Formula	Space group	experiment	Method	Volume per atom [Å³ per atom]
BaScAu	P4/nmm	-	r2SCAN	30.2
Fr2LiBiBr6	Fm-3m	-	r²SCAN+rVV10	34.4
Pt12In3Sb	P4/mmm	-	r2SCAN	16.3
Y2Ag2Al3	Cmcm	-	r2SCAN	21.2
BiAlO4	Cmmm	-	r2SCAN	11.2
CsTlGa2Br8	R-3	-	r²SCAN+rVV10	35.0
VFeNiRu	Pmmm	-	r2SCAN	12.3
Te2BrCl	C2/m	-	r²SCAN+rVV10	31.6
K3AuBi2	C2/c	-	r²SCAN+rVV10	35.5
Sc3Mg2Cu	P4/mmm	-	r2SCAN	21.4
CsRbSiO2S	C2/m	-	r²SCAN+rVV10	24.2
Ca3In4Sn	Cmcm	-	r2SCAN	28.2
Ba2RhPt	Amm2	-	r2SCAN	31.0
Zr4RuPd	Cmmm	-	r2SCAN	19.5
CaCoAgP	P4/nmm	-	r2SCAN	18.4
Pd5Pt6Au	Immm	-	r2SCAN	15.3
LaSbO4	C2/c	-	r2SCAN	14.0
Sr2Pd3GaGe4	P-4m2	-	r2SCAN	19.9
TiPtAl	P-62m	-	r2SCAN	15.9
Sn3Bi	Fm-3m	-	r²SCAN+rVV10	27.7
Mn2Fe	Cm	-	r2SCAN	13.0
CaPt2Al9	I41/amd	-	r2SCAN	16.9
ScHfAl	P63/mmc	-	r2SCAN	20.4
MnSn2I6	P-31m	-	r²SCAN+U+rVV10	38.8
C2H18MgN2O12S2	P-1	volume = 8.56 Å³/atom (293 K, diffraction)	r²SCAN+rVV10	8.2
KAg2SbBr6	R3	-	r²SCAN+rVV10	30.9
Ti4Pd5Ag	P4/mmm	-	r2SCAN	15.6
BaSrH2Se	Cmcm	-	r2SCAN	23.8
Sc8RuSn2	Immm	-	r2SCAN	22.3
Ni5Pd2Pt5	C2/m	-	r2SCAN	13.5
Rb2Pb3Br8	C2/m	-	r²SCAN+rVV10	40.6
TlSbO3	P6322	volume = 17.40 Å³/atom (diffraction)	r²SCAN+rVV10	17.2